the lanthanum palladium gallium germanide LaPdGa3Ge in I4mm, no. 107 was studied in r²SCAN, where its G-modulus equals 35.2 GPa, its Young modulus equals 92.1 GPa, its Poisson ratio (ν) equals 0.31, its calculated density equals 7.23 g/cm3, its bulk modulus B equals 79.1 GPa and its elastic anisotropy index Aᵁ equals 0.41.

Within r²SCAN, SiO2 in C2/m is found to have a G-modulus of 19.3 GPa, a Young modulus of 49.5 GPa, a Poisson ratio (ν) of 0.29, a calculated density of 1.68 g/cm3, a bulk modulus B of 35.7 GPa and an elastic anisotropy index Aᵁ of 2.1. In experiments on SiO2 (P3121), the shear modulus is 44.3 GPa (295 K, Voigt-Reuss-Hill average of measured elastic constants). In experiments on SiO2 (amorphous), the Young's modulus is 70 GPa (bulk) and the Poisson's ratio is 0.17. In experiments on SiO2 (amorphous, silica glass), the bulk modulus is 37 GPa. In experiments on SiO2 (phase not stated), the density is 2.65 g/cm³ (crystalline).

Zr2ON2 in P1 was studied in r²SCAN, where its G-modulus equals 99.7 GPa, its Young modulus equals 259 GPa, its Poisson ratio (ν) equals 0.30, its calculated density equals 5.76 g/cm3, its bulk modulus B equals 213 GPa and its elastic anisotropy index Aᵁ equals 0.03.

Within r2SCAN+rVV10, the barium yttrium gallium sulfide Ba2YGaS5 in Cmc21, no. 36 is found to have a G-modulus of 24.5 GPa, a Young modulus of 62.7 GPa, a Poisson ratio (ν) of 0.28, a calculated density of 4.21 g/cm3, a bulk modulus B of 46.4 GPa and an elastic anisotropy index Aᵁ of 0.94.